Task: estimate the r²SCAN result for beta-SrSi2 (space group I41/amd).
Answer: E_f -0.42 eV per atom
Experiment gives it a formation enthalpy of -120.9 kJ/mol, or -0.4177 eV/atom (298 K, Knudsen effusion mass spectrometry and weight loss).

Task: estimate the LDA result for tetragonal PdCoAs (space group #129).
Answer: E_f -0.42 eV per atom